DFT results

When BiCdO2Cl (P21/m) is measured, the volume is 18.65 Å³/atom (293 K, diffraction). HSE06+D3 predicts that BiCdO2Cl in I4mm has a volume per atom of 17.2 Å³/atom.
r2SCAN predicts that LaRu2AsP in P4/nmm has a net spin moment of 0.00 μB per atom.
HSE06 gives NaLi3(SO4)2 in C2 a calculated VBM–CBM gap of 7.65 eV.
r2SCAN+rVV10 gives LiHoF4 in P4/nbm a bulk modulus K of 97 GPa.
PBE predicts that BaLaCu2O4 in I-42m has a volume per atom of 14.9 Å³/atom.
r2SCAN predicts that Cs2KFe3F12 in C2/m (remark: the magnetic order is undecided) has a maximum local magnetic moment of 3.95 μ_B, a magnetization of 0.00 T and a lowest energy among non-FM spin configurations, referenced to FM of -71 meV per magnetic atom.
As measured, Mo3Si (Pm-3n) has a density of 8.968 g/cm³ (X-ray). r2SCAN gives A15 Mo3Si a density ρ of 9.00 g/cm^3, an energy above the convex hull of competing phases of -63 meV/atom, a cohesive energy E_c of 5.72 eV per atom and a density of states at the Fermi level of 0.44 per eV per atom.
r2SCAN+U gives NaVF3 in R3c a maximum local magnetic moment of 2.27 μ_B, a magnetization of 0.00 T and a lowest energy among non-FM spin configurations, referenced to FM of -4 meV per magnetic atom.
r2SCAN predicts that Lu2Ni3Cu14 in R-3m has a ΔE_f of -0.14 eV per atom.
HSE06 gives LiLuTeSe in R3m a volume per atom of 24.9 Å³/atom.
r2SCAN predicts that KAgPO4 in Pccm has a net spin moment of 0.00 μB per atom.
r2SCAN gives MnZn2As2 in P-3m1 a net spin moment of 0.00 μB per atom.
r2SCAN predicts that MgMn2Ni3Si3 in Pnma has a FM stabilisation energy with both spin configurations on a common structure of 24.1 meV per magnetic atom, a change in E_AFM − E_FM per 1% volume expansion of -0.97 meV per magnetic atom, a volume expansion with ferromagnetically aligned spins relative to antiferromagnetically aligned spins of -0.22 % and a ferromagnetic moment size normalised to that in the antiparallel configuration of 0.99.
r2SCAN gives LuScPt2In in P4/mbm a ΔE_f of -1.16 eV per atom.
r2SCAN predicts that K2BaTe2 in P-3m1 has a net spin moment of 0.00 μB per atom.
PBE gives Gd2O2Se in P-3m1 a net spin moment of 0.00 μB per atom.
HSE06 predicts that Na2BeP2O7 in C2 has a net spin moment of 0.00 μB per atom.
Measurements on SrGeO3 (cubic perovskite, Pm-3m) find a smallest direct gap of 3.5 eV. Measurements on SrGeO3 (triclinic, P-1) find a density of 4.47 g/cm³ (direct density measurement). HSE06 predicts that SrGeO3 in R-3 has a calculated direct gap E_g^dir of 5.73 eV, a density ρ of 5.44 g/cm^3 and an energy above the convex hull of competing phases of 184 meV/atom.
r2SCAN predicts that MoAu2Al7 in I4/mmm has a volume per atom of 16.9 Å³/atom.
r2SCAN+rVV10 gives NaBeAs in P-6m2 a calculated VBM–CBM gap of 0.82 eV.
r2SCAN gives NaCaIrH6 in F-43m a volume per atom of 10.2 Å³/atom.
PBEsol+DMFT at 600 K predicts that Sr4Fe3ZrO12 in P4/mbm has a proportion of states on the magnetic ions at that gap's poorer edge of 0.0 %.
r2SCAN+rVV10 predicts that Nb2SbN2 in I4/mmm has a calculated VBM–CBM gap of 0.00 eV.
PBEsol gives CsMoCl6 in R-3m a net spin moment of 0.12 μB per atom.